We ran DFT-PBEsol on rhombohedral Bi2SnZn (R3m, no. 160) (applied [11-20]–[0001] shear of +3%) and found that its density of states within about 0.2 eV of the Fermi level is 0.161 states/eV per atom, its mean Fermi velocity is 6.038 10⁵ m/s, its energy relative to the unstrained cell is 1.038 meV/atom and its shear stress is 0.338 GPa.
We ran DFT-PBE on Ni3In2Sb2 (C2/m) (+4.5% shear strain between [100] and [010]) and found that its density of states within about 0.2 eV of the Fermi level is 0.490 states/eV per atom, its energy relative to the unstrained cell is 3.449 meV/atom and its shear stress is 1.368 GPa.
We ran DFT-PBE on CePtBi (F-43m) (remark: doubtful) and found that its density of states within about 0.2 eV of the Fermi level is 2.451 states/eV per atom and its spin polarisation near the Fermi level is 91.40 %.
We ran DFT (LDA) on GaS (Fm-3m) and found that its density of states within about 0.2 eV of the Fermi level is 0.413 states/eV per atom and its mean Fermi velocity is 8.953 10⁵ m/s.
We ran PBE+D4 on cubic Hg3Sb2 (Pn-3m, no. 224) (in the Cd3Sb2 lattice) (remark: doubtful) and found that its density of states within about 0.2 eV of the Fermi level is 0.438 states/eV per atom.
When Sb3Se2S (P-3m1) is calculated with DFT (LDA) (remark: doubtful), the density of states within about 0.2 eV of the Fermi level is 0.452 states/eV per atom.
We ran DFT-PBE on rhombohedral Pb2SnCdLi2 (R3m, no. 160) and found that its density of states within about 0.2 eV of the Fermi level is 0.351 states/eV per atom, its shear modulus (Hill average) is 7.57 GPa, its Young's modulus (Hill average) is 21.03 GPa, its elastic constant C11 is 43.84 GPa, its elastic constant C12 is 24.79 GPa and its elastic constant C13 is 23.65 GPa.
We ran DFT-PBEsol on CoNiGeSi (Pmc21) and found that its density of states within about 0.2 eV of the Fermi level is 0.349 states/eV per atom.
We ran DFT-PBEsol on tetragonal La2AsN2 (I4/mmm, no. 139) (at p = 2 GPa) (remark: doubtful) and found that its density of states within about 0.2 eV of the Fermi level is 0.861 states/eV per atom.
When L10 PtFe (P4/mmm, no. 123) is calculated with PW91, the density of states within about 0.2 eV of the Fermi level is 0.622 states/eV per atom, the mean Fermi velocity is 5.292 10⁵ m/s, the spin polarisation near the Fermi level is -35.85 % and the largest spin moment on one atom is 2.822 μB. Experiment gives PtFe (P4/mmm) an ordered moment of 2.8 μB (for Fe, by neutron diffraction, on a bulk sample).
We ran DFT-PBE on Au2In (P63/mmc) and found that its density of states within about 0.2 eV of the Fermi level is 0.291 states/eV per atom.
We ran DFT-PBEsol on TiBiRu2O6 (R3) (+2% biaxial strain in the (11-20) plane) and found that its density of states within about 0.2 eV of the Fermi level is 0.505 states/eV per atom, its spin polarisation near the Fermi level is -51.05 %, its largest spin moment on one atom is 0.447 μB, its energy relative to the unstrained cell is 3.052 meV/atom and its mean in-plane stress, positive in tension is 2.892 GPa.
When a sheet of ZrSn2STe4Se is calculated with DFT-PBEsol, the density of states within about 0.2 eV of the Fermi level is 0.255 states/eV per atom.
We ran DFT-PBE on TaNb2N3 (P-3m1) and found that its density of states within about 0.2 eV of the Fermi level is 0.454 states/eV per atom.
We ran DFT-PBE on monoclinic NiCo5Ru (Cm, no. 8) (-2.4% [010] uniaxial strain) and found that its density of states within about 0.2 eV of the Fermi level is 1.389 states/eV per atom, its spin polarisation near the Fermi level is -42.86 %, its largest spin moment on one atom is 1.796 μB, its energy relative to the unstrained cell is 5.740 meV/atom and its uniaxial stress, positive in tension is -7.135 GPa.
When cubic Hg2O (Pn-3m, no. 224) (at p = 2 GPa) is calculated with DFT (r2SCAN) (remark: doubtful), the density of states within about 0.2 eV of the Fermi level is 0.224 states/eV per atom.
We ran DFT-PBEsol on cubic RhRu3 (Pm-3m, no. 221) and found that its density of states within about 0.2 eV of the Fermi level is 0.947 states/eV per atom and its mean Fermi velocity is 6.286 10⁵ m/s.
We ran LAK on HfTi3C3N (R3m) (-1.5% biaxial strain in the (0001) plane, other dimensions held) and found that its density of states within about 0.2 eV of the Fermi level is 0.158 states/eV per atom.
When rhombohedral InCdHg4Sr2 (R-3m, no. 166) (-0.8% [1-100] uniaxial strain) is calculated with DFT-PBEsol, the density of states within about 0.2 eV of the Fermi level is 0.426 states/eV per atom, the energy relative to the unstrained cell is 0.133 meV/atom and the uniaxial stress, positive in tension is -0.303 GPa.
When hexagonal Co3Hf3Ge2Si (P-6, no. 174) is calculated with DFT-PBEsol, the density of states within about 0.2 eV of the Fermi level is 0.657 states/eV per atom and the spin polarisation near the Fermi level is 0.97 %.
We ran DFT (LDA) on orthorhombic ZrSc2As2Se2 (Pmmm, no. 47) and found that its density of states within about 0.2 eV of the Fermi level is 0.378 states/eV per atom.
We ran DFT-PBEsol on cubic In3HfN4 (Pm-3m, no. 221) and found that its density of states within about 0.2 eV of the Fermi level is 0.265 states/eV per atom, its shear modulus (Hill average) is 70.76 GPa, its Young's modulus (Hill average) is 188.4 GPa, its elastic constant C11 is 311.8 GPa, its elastic constant C12 is 122.8 GPa and its elastic constant C44 is 58.21 GPa.
When RbLaCuO3 (Imm2) is calculated with DFT-PBE, the density of states within about 0.2 eV of the Fermi level is 0.154 states/eV per atom.
When NiAuSn8 (C222) (+2% biaxial strain in the (001) plane) is calculated with DFT-PBE, the density of states within about 0.2 eV of the Fermi level is 0.479 states/eV per atom and the mean in-plane stress, positive in tension is 1.739 GPa.
When orthorhombic MoW (Amm2, no. 38) (+1.5% [010] uniaxial strain) is calculated with optB86b-vdW, the density of states within about 0.2 eV of the Fermi level is 0.538 states/eV per atom.
We ran DFT (LDA) on hexagonal AlHf2Be2Sb (P-6m2, no. 187) ((0001) plane strained biaxially by +0.8%) and found that its density of states within about 0.2 eV of the Fermi level is 0.180 states/eV per atom, its energy relative to the unstrained cell is 1.449 meV/atom and its mean in-plane stress, positive in tension is 1.881 GPa.
We ran DFT-PBE on orthorhombic Sn2FeMn5 (Amm2, no. 38) ((010) plane strained biaxially by -2.4%) and found that its density of states within about 0.2 eV of the Fermi level is 0.817 states/eV per atom, its spin polarisation near the Fermi level is 8.85 %, its largest spin moment on one atom is 1.727 μB, its energy relative to the unstrained cell is 14.06 meV/atom and its mean in-plane stress, positive in tension is -6.828 GPa.
When trigonal SnGeSe4 (P-3m1, no. 164) is calculated with PBE+D3(BJ), the density of states within about 0.2 eV of the Fermi level is 0.180 states/eV per atom, the shear modulus (Hill average) is 18.22 GPa, the Young's modulus (Hill average) is 46.86 GPa, the elastic constant C11 is 105.3 GPa, the elastic constant C12 is 35.39 GPa and the elastic constant C13 is 22.35 GPa.
When monoclinic Ni4SiGe3 (Cm, no. 8) (-0.8% [100] uniaxial strain) is calculated with DFT (r2SCAN), the density of states within about 0.2 eV of the Fermi level is 0.344 states/eV per atom.
When L10 CuNi (P4/mmm, no. 123) is calculated with DFT-PBE (remark: doubtful), the density of states within about 0.2 eV of the Fermi level is 1.194 states/eV per atom.
We ran DFT-PBEsol on orthorhombic Nb2TaC3 (Immm, no. 71) (-0.75% [001] uniaxial strain) and found that its density of states within about 0.2 eV of the Fermi level is 0.329 states/eV per atom, its energy relative to the unstrained cell is 0.998 meV/atom and its uniaxial stress, positive in tension is -3.764 GPa.
We ran revPBE on rhombohedral ZrHfC2 (R-3m, no. 166) (applied [1-100]–[0001] shear of +1.5%) and found that its density of states within about 0.2 eV of the Fermi level is 0.147 states/eV per atom.